Experiment gives Al2 Se4 Zn1 (I-4) a band gap of 3.5 eV (single crystal, 298 K). tetragonal Al2 Se4 Zn1 in P-42m was studied in HSE06, where its calculated lowest direct band-gap energy E<sub>dir</sub> equals 3.105 eV. monoclinic Ge1 Hf2 S4 Se2 in Cm (constrained to the Hf<sub>2</sub>ZrS<sub>4</sub>Se<sub>2</sub> lattice) was studied in DD-r²SCANH+SOC, where its calculated lowest direct band-gap energy E<sub>dir</sub> equals 1.338 eV. Experimentally, unstrained MgGeO3 (Pbca) has an optical gap of 5.68 eV (polycrystal, 295 K, diffuse reflectance). Within r²SCAN0, ilmenite-type MgGeO<sub>3</sub> (-2% [0001] uniaxial strain) is found to have a calculated lowest direct band-gap energy E<sub>dir</sub> of 7.229 eV. Within GGA-PBEsol, orthorhombic Au1 K2 P1 in Cmcm is found to have a calculated lowest direct band-gap energy E<sub>dir</sub> of 0.830 eV. trigonal Cl1 Co1 O6 Sr1 in P312 was studied in LDA+U, where its stiffness matrix element C13 equals 71.95 GPa, its stiffness matrix element C33 equals 184.2 GPa, its stiffness matrix element C44 equals 55.50 GPa, its ν<sub>VRH</sub> equals 0.295, its polycrystalline P-wave velocity equals 6.964 km s⁻¹ and its polycrystalline shear wave velocity equals 3.755 km s⁻¹. Within r²SCAN, Cs2SrMgBi2 in P-4m2 is found to have a lowest optical phonon frequency at Γ (imaginary shown as negative) of 38.03 cm^-1. Within MACE-MPA-0 (machine-learned potential), hexagonal Lu1 O2 Rb1 in P6<sub>3</sub>/mmc is found to have a polycrystalline shear modulus in the Voigt-Reuss-Hill approximation of 50.73 GPa, a polycrystalline Young's modulus (Hill) of 126.5 GPa, a stiffness matrix element C11 of 182.8 GPa, a stiffness matrix element C12 of 54.77 GPa, a stiffness matrix element C13 of 28.80 GPa and a stiffness matrix element C33 of 164.1 GPa. tetragonal Ca1 In1 Mg1 in P4/nmm was studied in GGA-PBEsol (remark: without LO-TO splitting), where its maximum zone-center phonon frequency (no LO-TO splitting) equals 238 cm^-1. tetragonal Co5 Mn1 Pt2 in I4/mmm was studied in r²SCAN, where its mean density of states in a window of roughly ±0.4 eV centred on E<sub>F</sub> equals 0.621 states/eV per atom, its spin polarisation in the vicinity of the Fermi level equals -53.48 %, its polycrystalline shear modulus in the Voigt-Reuss-Hill approximation equals 95.41 GPa, its polycrystalline Young's modulus (Hill) equals 246.0 GPa, its maximum zone-centre vibrational frequency of the computational cell equals 287.5 cm^-1 and its maximum atom-resolved spin moment equals 3.736 μ_B. Ag3CuS2 in R-3m was studied in GGA-PBEsol, where its formation energy from the elements equals 0.0 eV per atom. tetragonal ordered NiGa<sub>0.5</sub>Al<sub>0.5</sub> in P4/mmm was studied in PET-OMat-S (machine-learned potential), where its energy relative to the Fm-3m phase equals 1.06 meV/atom. Zr2TiCu in P4/mmm (+1% biaxial strain in the (100) plane) was studied in r²SCAN, where its lowest optical phonon frequency at Γ (imaginary shown as negative) equals 110.9 cm^-1.